Simulation summary

As measured, AlN (F-43m) has a highest zone-centre phonon of 646 cm⁻¹ (film, infrared spectroscopic ellipsometry).
Q: What does r²SCAN+D3(BJ) give for aluminum nitride (+1.5% biaxial strain in (0001), no Poisson relaxation) (remark: without LO-TO splitting)?
A: The highest phonon wavenumber at q = 0 (without LO–TO splitting) is 727 cm⁻¹.

Q: What does SevenNet-l3i5 (machine-learned potential) give for cubic Ca₂TiMoO₆ (space group Fm-3m, No. 225) (remark: without LO-TO splitting)?
A: The highest phonon wavenumber at q = 0 (without LO–TO splitting) is 814 cm⁻¹.

Q: What does PBE+D3(BJ) give for Ga2TeSe (space group R3m) (at 1 GPa) (remark: without LO-TO splitting)?
A: The highest phonon wavenumber at q = 0 (without LO–TO splitting) is 293 cm⁻¹.

Experiment gives BaS (Fm-3m) a highest zone-centre phonon of 150 cm⁻¹ (infrared reflection TO mode).
Task: estimate the PBE+D3 result for hexagonal barium sulfide (space group P6₃/mmc, No. 194) (remark: without LO-TO splitting).
Answer: highest phonon wavenumber at q = 0 (without LO–TO splitting) 231 cm⁻¹

Q: What does PET-OMAD-S+D3(BJ) (machine-learned potential) give for trigonal HfZrSnS₆ (space group P3m1, No. 156) (remark: without LO-TO splitting)?
A: The highest phonon wavenumber at q = 0 (without LO–TO splitting) is 361 cm⁻¹.

Q: What does DFT (PBEsol) give for Be4SeS3 (space group P-43m) (remark: without LO-TO splitting)?
A: The highest phonon wavenumber at q = 0 (without LO–TO splitting) is 658 cm⁻¹.

Q: What does SevenNet-0 (machine-learned potential) give for FeSi-type cobalt monogermanide (at p = 10 GPa) (remark: without LO-TO splitting)?
A: The highest phonon wavenumber at q = 0 (without LO–TO splitting) is 285 cm⁻¹.

Experiment gives Sb (R-3m) a highest zone-centre phonon of 150.1 cm⁻¹ (rhombohedral beta-antimony, Raman microscopy).
Q: What does DFT (PBEsol) give for A7 antimony (remark: without LO-TO splitting)?
A: The highest phonon wavenumber at q = 0 (without LO–TO splitting) is 140 cm⁻¹.

Task: estimate the Stillinger-Weber (force field) result for Cd3Hg3SSe5 (space group P3m1) (remark: without LO-TO splitting).
Answer: highest phonon wavenumber at q = 0 (without LO–TO splitting) 351 cm⁻¹

Q: What does PBE+D3(BJ) give for tetragonal tin(IV) fluoride (space group I4/mmm, No. 139) (remark: without LO-TO splitting)?
A: The highest phonon wavenumber at q = 0 (without LO–TO splitting) is 650 cm⁻¹.

Q: What does PET-MAD-S 1.6 (machine-learned potential) give for cubic AgCu₂Pb (space group F-43m, No. 216) (remark: without LO-TO splitting)?
A: The highest phonon wavenumber at q = 0 (without LO–TO splitting) is 134 cm⁻¹.

Q: What does MACE-MPA-0 (machine-learned potential) give for Mn5Pd (space group P-3m1) (remark: without LO-TO splitting)?
A: The highest phonon wavenumber at q = 0 (without LO–TO splitting) is 216 cm⁻¹.

Experimentally, unstrained CuCl (F-43m) has a highest zone-centre phonon of 166 cm⁻¹ (4.2 K, inelastic neutron scattering).
Task: estimate the DFT (PBE) result for nantokite (copper(I) chloride) (biaxially strained by +1.5% in the (110) plane) (remark: without LO-TO splitting).
Answer: highest phonon wavenumber at q = 0 (without LO–TO splitting) 130 cm⁻¹

Experiment gives unstrained SiO2 (P3221) a highest zone-centre phonon of 1157 cm⁻¹ (1.5 K, infrared reflectivity fit).
Q: What does DFT (PBE) give for α-quartz SiO2 (space group P3221) (+2.4% biaxial strain in the (0001) plane) (remark: without LO-TO splitting)?
A: The highest phonon wavenumber at q = 0 (without LO–TO splitting) is 1146 cm⁻¹.

Q: What does PBE+D3(BJ) give for hexagonal AlBN₂ (space group P-6m2, No. 187) (remark: without LO-TO splitting)?
A: The highest phonon wavenumber at q = 0 (without LO–TO splitting) is 1232 cm⁻¹.

Measurements on Si0.5Ge0.5 (diamond-type random alloy, Fd-3m) find a highest zone-centre phonon of 490 cm⁻¹ (film, 300 K, Raman scattering).
Q: What does DFT (r2SCAN) give for rhombohedral ordered Si₀.₅Ge₀.₅ (space group R3m, No. 160) (remark: without LO-TO splitting)?
A: The highest phonon wavenumber at q = 0 (without LO–TO splitting) is 470 cm⁻¹.

Q: What does PET-OMAD-S (machine-learned potential) give for rhombohedral GaBPSb (space group R3m, No. 160) (remark: without LO-TO splitting)?
A: The highest phonon wavenumber at q = 0 (without LO–TO splitting) is 681 cm⁻¹.

Task: estimate the MACE-MPA-0 (machine-learned potential) result for tetragonal Fe₂PtNi (space group I4/mmm, No. 139) (remark: without LO-TO splitting).
Answer: highest phonon wavenumber at q = 0 (without LO–TO splitting) 224 cm⁻¹

When CdS (F-43m) is measured, the highest zone-centre phonon is 246 cm⁻¹ (film, 4.1 nm, 100 K, in situ resonant Raman).
Task: estimate the DFT (PBEsol) result for wurtzite cadmium sulfide (space group P6₃mc, No. 186) (remark: without LO-TO splitting).
Answer: highest phonon wavenumber at q = 0 (without LO–TO splitting) 298 cm⁻¹

Task: estimate the PET-OMat-S (machine-learned potential) result for calcite-type gallium borate (remark: without LO-TO splitting).
Answer: highest phonon wavenumber at q = 0 (without LO–TO splitting) 1206 cm⁻¹

Q: What does SevenNet-l3i5 (machine-learned potential) give for rhombohedral ScGaO₃ (space group R32, No. 155) (remark: without LO-TO splitting)?
A: The highest phonon wavenumber at q = 0 (without LO–TO splitting) is 630 cm⁻¹.

Task: estimate the SevenNet-0 (machine-learned potential) result for tetragonal Cr₂Tl (space group I4/mmm, No. 139) (under uniaxial strain of +1.5% in the [001] direction, other dimensions fixed) (remark: without LO-TO splitting).
Answer: highest phonon wavenumber at q = 0 (without LO–TO splitting) 192 cm⁻¹

Task: estimate the DFT (PBE) result for rock-salt zirconium nitride (remark: without LO-TO splitting).
Answer: highest phonon wavenumber at q = 0 (without LO–TO splitting) 477 cm⁻¹

Q: What does PET-MAD-S 1.6 (machine-learned potential) give for Lu6AuCd (space group Pm-3) (remark: without LO-TO splitting)?
A: The highest phonon wavenumber at q = 0 (without LO–TO splitting) is 167 cm⁻¹.